Simulation summary

1. Cs2NaGdH4F2 [Imm2]: an estimate of Ce³⁺'s light (PBEsol ΔSCF and a learned potential's force constants, scaled to measurement) estimated E_em (Ce³⁺, 5d→4f) 2.48 eV